We ran DFT (PBEsol) on Co3NiSi4 (R3, rhombohedral) (+0.75% biaxial strain in the (0001) plane) and found that its volume per atom is 10.8 Å3/atom. When rock-salt InSb (Fm-3m) is calculated with DFT (PBEsol), the volume per atom is 27.4 Å3/atom. Experiment gives InSb (F-43m) a volume of 33.85 Å³/atom (diffraction). We ran PET-MAD-S 1.6 (machine-learned potential) on HfNb3Si4 (Pmmm) (at 8 GPa) and found that its volume per atom is 15.4 Å3/atom. We ran DFT (PBEsol) on Cs2IrCl6 (Fm-3m) and found that its volume per atom is 28.7 Å3/atom. We ran DFT (PBE) on InBAl2N4 (Pmm2, orthorhombic) and found that its volume per atom is 10.9 Å3/atom. When β-Fe2PO5 (I41/amd, tetragonal) is calculated with DFT (r2SCAN), the volume per atom is 11.1 Å3/atom. In the lab, it shows a volume of 11.13 Å³/atom (17 K, diffraction). When RbAu3S2 (C2/m, monoclinic) (-1.5% uniaxial strain along [010]) is calculated with DFT (PBE), the volume per atom is 29.4 Å3/atom. When Cd2AsCl (R-3m, rhombohedral) is calculated with DFT (PBE), the volume per atom is 24.6 Å3/atom. We ran DFT (PBE) on W5MoN6 (P-6m2, hexagonal) (at 5 GPa) and found that its volume per atom is 10.2 Å3/atom. We ran PET-OMat-S+D3(BJ) (machine-learned potential) on In2GaAlN4 (P1) (P1 order with 56% unlike pairs) and found that its volume per atom is 13.3 Å3/atom. When CuSn3 (C2/m) is calculated with DFT (PBE), the volume per atom is 24.6 Å3/atom. When In2Ga3As5 (R3m, rhombohedral) (+3% biaxial strain in the (0001) plane) is calculated with PW91, the volume per atom is 27.7 Å3/atom. When MgGeN2 (P3m1) (+3% biaxial strain in the (0001) plane) is calculated with DFT (PBEsol), the volume per atom is 12.5 Å3/atom. When BaAl4 (I4/mmm, tetragonal) (+4.5% biaxial strain in the (001) plane) is calculated with SevenNet-l3i5 (machine-learned potential), the volume per atom is 25.0 Å3/atom. When PtNiO4 (C2/m, monoclinic) (-2% biaxial strain in the (100) plane) is calculated with PBE+D3(BJ), the volume per atom is 11.0 Å3/atom. We ran DFT (r2SCAN) on AlGaMgO4 (R3m, rhombohedral) and found that its volume per atom is 10.3 Å3/atom. When Cs2VCl3Br3 (R3m, rhombohedral) (at 3 GPa) is calculated with DFT (r2SCAN), the volume per atom is 28.0 Å3/atom. We ran DFT (PBE) on Pd6Ge2Si (P-62m) (+1.2% biaxial strain in the (0001) plane) and found that its volume per atom is 15.1 Å3/atom. When AuBiS2 (P3m1, trigonal) (at 6 GPa) is calculated with DFT (PBEsol), the volume per atom is 23.1 Å3/atom. When HfZrN (Pm, monoclinic) (+0.75% biaxial strain in the (001) plane) is calculated with PET-OMat-S (machine-learned potential), the volume per atom is 16.0 Å3/atom. When CsBiO2 (C2/c, monoclinic) is calculated with MACE-MPA-0 (machine-learned potential), the volume per atom is 26.3 Å3/atom. When RuCoCuAl (F-43m) is calculated with DFT (PBEsol), the volume per atom is 12.1 Å3/atom. When NiWO4 (P2/c, monoclinic) (+1.5% uniaxial strain along [001]) is calculated with PET-OMat-S (machine-learned potential), the volume per atom is 11.3 Å3/atom. In experiments on unstrained NiWO4 (P2/c), the volume is 10.65 Å³/atom (diffraction). We ran PBE+D3(BJ) on WS2 (P63/mmc, hexagonal) and found that its volume per atom is 17.4 Å3/atom. Experiment gives it a volume of 17.68 Å³/atom (diffraction).